DFT results

A sheet of Sn2PtSe6 (P-31m) (2 layers) was studied in HSEsol, where its VBM depth below vacuum equals 6.49 eV.
Within MS-B86bl, Bi replacing Ge (next to 1 Ge and 3 Sn) in Sn₅Ge₅Si₂ (Pm, No. 6) (site fraction 1/10) is found to have a near-Fermi-level density of states (DOS, window half-width ≈ 0.4 eV) of 0.164 states/eV per atom.
When ZrSiO4 (I41/amd) is measured, the band gap is 7.1 eV (estimate from synchrotron-excited luminescence spectra). scheelite-type ZrSiO₄ was studied in HSE06, where its calculated largest energy gap near the Fermi level equals 6.038 eV and its calculated HOMO-LUMO gap equals 6.038 eV.
Within PBEsol, IrCo₃Ni₂ (P3m1, No. 156) is found to have a polycrystalline transverse sound velocity of 3.162 km/s and a Debye temperature Θ_D from the average sound velocity of 468.1 K.